calcite-type ZnCO₃, +0.5% isotropic strain within the (0001) plane by PBEsol → out-of-plane strain ε⊥ for the (0001) orientation -0.523 %
ScCuS₂ [P3m1, No. 156], -1.6% uniaxial strain parallel to [0001] by MACE-MPA-0 (machine-learned potential) → V/N 18.2 Å^3/atom [experimental value: unstrained ScCuS2 (P3m1): volume = 18.40 Å³/atom (diffraction)]
LuBiAl₂O₆ [P4/mmm, No. 123] by LDA → electron effective mass m* 0.33 m_e
Sn₃C₂Ge [P6₃mc, No. 186], -1.5% isotropic strain within the (112̄0) plane by PET-OMAD-S (machine-learned potential) → strain energy per atom 4.389 meV/atom, half-trace of the in-plane stress tensor (compression negative) -2.458 GPa
FeHg₂Ga [P4₂/mnm, No. 136] by PBE → unit-cell parameter a 6.347 Å, unit-cell parameter c 8.003 Å
Si₈C₃Ge₅ [Cm, No. 8] by PET-OMat-S (machine-learned potential) → GH 56.39 GPa, Hill Young's modulus EH 140.0 GPa
SnSb7 [R3m], +1% uniaxial strain along [11-20] by LDA → mean density of states in a window of roughly ±0.2 eV centred on EF 0.333 states/eV per atom, strain energy per atom 0.492 meV/atom, uniaxial stress (+ tensile, − compressive) 0.593 GPa
Zn₂SeTe [P3m1, No. 156], +1% isotropic strain within the (0001) plane by PET-OMat-S+D3(BJ) (machine-learned potential) (remark: without LO-TO splitting) → highest phonon wavenumber at q = 0 (without LO–TO splitting) 211 1/cm
ZrSiC₂ [R3m, No. 160], +1.6% uniaxial strain parallel to [0001] by rSCAN → calculated minimum vertical band gap 1.222 eV
Nb₂CN [Imma, No. 74] by PW91 → calculated band gap 0.00 eV
Ba₂CaTi₃O₉ [Cmmm, No. 65], +3.6% [001]/[100] shear strain by PBEsol → strain energy per atom 5.612 meV/atom, tangential stress 4.126 GPa
WTeSe, two-dimensional (2D) nanosheet, strained +2.25% along both in-plane axes by Stillinger-Weber (force field) → strain energy per atom 13.03 meV/atom, avg. in-plane σ2D (tension > 0) 2.625 N/m
Pb₄S₂SeTe [Pm, No. 6] by LDA (remark: doubtful: it includes the strain energy of another functional's geometry) → heat of formation -0.47 eV per atom
Ti2I3Br3 [Pm], on the lattice of Zr2I3Br3 by PBE+D3(BJ) → calculated band gap 0.00 eV
Ba₂TiPbO₆ [Amm2, No. 38] by HSE06 → calculated minimum vertical band gap 2.534 eV
LiOs₂CuO₆ [R32, No. 155] by MACE-MPA-0 (machine-learned potential) → V/N 10.3 Å^3/atom
IrPtPd₂Si₄ [Pm, No. 6] by WC → mean density of states in a window of roughly ±0.2 eV centred on EF 0.236 states/eV per atom
Cd₂HgS₂Se [P3m1, No. 156] by PET-OMAD-S (machine-learned potential) → elastic tensor component C44 11.66 GPa, Poisson's ratio (Voigt–Reuss–Hill average) 0.383, longitudinal sound velocity vl (polycrystalline) 3.519 km s⁻¹, polycrystalline shear wave velocity 1.533 km s⁻¹, θD from elastic constants 173.9 K
tetragonal CuI by PBE+D3(BJ) (remark: without LO-TO splitting) → highest phonon wavenumber at q = 0 (without LO–TO splitting) 155 1/cm [experimental value: CuI (F-43m): highest zone-centre phonon = 126 cm⁻¹ (300 K, inelastic neutron scattering)]
NiCu [P6̄m2, No. 187], -3% isotropic strain within the (0001) plane by LDA (remark: doubtful) → mean density of states in a window of roughly ±0.2 eV centred on EF 1.161 states/eV per atom
Li₂HfMoO₆ [R3, No. 146] by HSE06@PBE → calculated band gap 4.35 eV
LaHo₃N₄ [Pm3̄m, No. 221] by PBEsol → calculated band gap 0.00 eV
CsCl-type LaMg by PBEsol → V/N 29.8 Å^3/atom [experimental value: volume = 31.29 Å³/atom (diffraction)]
NaAuO [Cmme, No. 67] by PBE+D4 → heat of formation -0.72 eV per atom
HfTaSe₄ [C2/m, No. 12] by PBE+D3(BJ) → unit-cell parameter a 13.65 Å, lattice parameter b 3.559 Å, unit-cell parameter c 6.196 Å, mass per unit volume 8.345 g/cm3, mean nearest-neighbor separation 2.613 Å, interaxial angle β in the conventional cell 116.8 °
WMo₃O₈ [P6̄m2, No. 187] by HSE06@PBE → calculated minimum vertical band gap 2.075 eV
Zn₂SnO₄ [I4̄2d, No. 122] by LDA → calculated minimum vertical band gap 0.890 eV
B2 MgAg [Pm3̄m, No. 221] by PET-OMAD-S (machine-learned potential) → B0 67 GPa [experimental value: bulk modulus = 67.6 GPa (beta', single crystal, 150 K, from single-crystal elastic constants)]
LaNiSi [I41md], -3% biaxial strain in the (001) plane, other dimensions held by PBE → calculated band gap 0.00 eV [experimental value: unstrained LaNiSi (I41md): band gap = 0 eV (a metal, no gap)]
Ca2ScTaO6 [I4/m] by MACE-MPA-0 (machine-learned potential) → lowest ω_opt(Γ) (< 0 if imaginary) -152.8 1/cm
KSbO₂ [R3̄m, No. 166] by PBEsol (remark: doubtful: it includes the strain energy of another functional's geometry) → heat of formation -1.39 eV per atom
La₂RuAlO₆ [P4/mmm, No. 123] by SevenNet-0 (machine-learned potential) → lowest ω_opt(Γ) (< 0 if imaginary) -83.66 1/cm